First-principles data

Ag [Im-3m]
functional: revPBE
average electron speed at the Fermi level: 13.94 10⁵ m/s
stiffness matrix element C11: 84.74 GPa
stiffness matrix element C12: 88.23 GPa
stiffness matrix element C44: 57.89 GPa

WC-type vanadium nitride [No. 187]
functional: PBEsol
average electron speed at the Fermi level: 2.528 10⁵ m/s
direction-averaged Drude plasma frequency: 1.771 eV
unscreened plasma energy in the basal plane: 1.819 eV
unscreened plasma frequency along c: 1.672 eV
directionally averaged resistivity–mean free path product: 46.86 10⁻¹⁶ Ω m²
basal-plane ρλ: 43.76 10⁻¹⁶ Ω m²
lab value: VN (Fm-3m): plasma energy 8.04 eV (film, 295 K, Drude-Lorentz fit to published optical spectra), plasma energy 6.4 eV (film, 300 nm, spectroscopic ellipsometry)

YPdCd [F-43m]
functional: PBE
average electron speed at the Fermi level: 5.187 10⁵ m/s
Voigt–Reuss–Hill shear modulus: 18.42 GPa
Hill-averaged Young's modulus: 50.76 GPa
stiffness matrix element C11: 107.5 GPa
stiffness matrix element C12: 50.03 GPa
stiffness matrix element C44: 13.58 GPa

ZnInAl [No. 99]
functional: PBEsol
remark: doubtful
average electron speed at the Fermi level: 9.817 10⁵ m/s

face-centered cubic cadmium
functional: PBEsol
remark: doubtful
average electron speed at the Fermi level: 14.53 10⁵ m/s

TlGaBi2 [No. 156]
functional: PBE
remark: doubtful
average electron speed at the Fermi level: 3.240 10⁵ m/s

hcp lanthanum [No. 194]
functional: PBEsol
remark: doubtful
average electron speed at the Fermi level: 3.382 10⁵ m/s

HfTiN2 [No. 187], constrained to the HfZrN2 lattice
functional: PBEsol
remark: doubtful
average electron speed at the Fermi level: 3.710 10⁵ m/s

rock-salt niobium nitride
functional: PBE
average electron speed at the Fermi level: 8.683 10⁵ m/s

In3Ga [No. 65]
functional: r²SCAN
remark: doubtful
average electron speed at the Fermi level: 11.16 10⁵ m/s

HfZrN2 [No. 187], (0001) in-plane biaxial strain of -3%
functional: rSCAN
remark: doubtful
average electron speed at the Fermi level: 5.055 10⁵ m/s

PbSn [No. 166], CuPt-type before relaxation
functional: r2SCAN+rVV10
remark: doubtful
average electron speed at the Fermi level: 13.79 10⁵ m/s

L12 Pd3Fe [No. 221]
functional: PBE
remark: doubtful
average electron speed at the Fermi level: 2.875 10⁵ m/s

HgZrNSb [No. 156]
functional: PBE
average electron speed at the Fermi level: 2.762 10⁵ m/s

Gd2SeP [R-3m]
functional: r²SCAN
average electron speed at the Fermi level: 6.292 10⁵ m/s
highest spin moment of any atom: 6.810 Bohr magnetons

4H-Au [P63/mmc]
functional: LDA
remark: doubtful
average electron speed at the Fermi level: 15.89 10⁵ m/s

zinc [No. 69]
functional: r²SCAN
remark: doubtful
average electron speed at the Fermi level: 15.83 10⁵ m/s

Ag2InSn [P-6m2], +0.75% uniaxial strain along [0001]
functional: PBEsol
remark: doubtful
average electron speed at the Fermi level: 9.423 10⁵ m/s

Cu3Ni [No. 139], [100] axis strained uniaxially by +1%
functional: WC
average electron speed at the Fermi level: 5.510 10⁵ m/s

YCd [No. 221], constrained to the YZn lattice
functional: optB88-vdW
average electron speed at the Fermi level: 2.515 10⁵ m/s

ScNbH2 [Pmmm], +2.4% uniaxial strain along [100], other dimensions held
functional: PBE
remark: doubtful
average electron speed at the Fermi level: 3.043 10⁵ m/s

NiAs-type MoN [P63/mmc]
functional: PBEsol
remark: doubtful
average electron speed at the Fermi level: 3.781 10⁵ m/s

BaY2Zr [P-6m2], +0.5% uniaxial strain along [1-100]
functional: PBEsol
remark: doubtful
average electron speed at the Fermi level: 2.388 10⁵ m/s

zirconium nitride [No. 194], (0001) in-plane biaxial strain of +3%, no out-of-plane cell relaxation
functional: PBEsol
remark: doubtful
average electron speed at the Fermi level: 4.499 10⁵ m/s

WNi [No. 123], (001) in-plane biaxial strain of -1.2%
functional: PBE
average electron speed at the Fermi level: 3.929 10⁵ m/s
energy relative to the unstrained structure: 4.806 meV atom⁻¹
avg. in-plane stress (+ = tension): -4.372 GPa

PtSTe [P3m1]
functional: PBE+D3(BJ)
remark: doubtful
average electron speed at the Fermi level: 4.593 10⁵ m/s
unscreened plasma energy in the basal plane: 3.288 eV
basal-plane ρλ: 26.94 10⁻¹⁶ Ω m²

InGaPBi [No. 156]
functional: PBE
average electron speed at the Fermi level: 3.706 10⁵ m/s

TiCoCuAg [No. 99]
functional: r2SCAN+rVV10
remark: doubtful
average electron speed at the Fermi level: 2.330 10⁵ m/s

TaTiRu2 [P4/mmm], +4.5% shear strain between [110] and [001]
functional: r²SCAN
average electron speed at the Fermi level: 3.483 10⁵ m/s
energy relative to the unstrained structure: 9.193 meV atom⁻¹
stress in shear: 4.339 GPa

half-Heusler NbCoSb [No. 216], (001) in-plane biaxial strain of +1.6%
functional: r²SCAN
average electron speed at the Fermi level: 2.150 10⁵ m/s
energy relative to the unstrained structure: 8.145 meV atom⁻¹
avg. in-plane stress (+ = tension): 4.643 GPa

TaVN2 [No. 123]
functional: optB88-vdW
remark: doubtful
average electron speed at the Fermi level: 4.569 10⁵ m/s

TaNbAsP [Imm2], +1.5% biaxial strain in the (001) plane
functional: PBE
average electron speed at the Fermi level: 3.311 10⁵ m/s
energy relative to the unstrained structure: 7.724 meV atom⁻¹
avg. in-plane stress (+ = tension): 4.970 GPa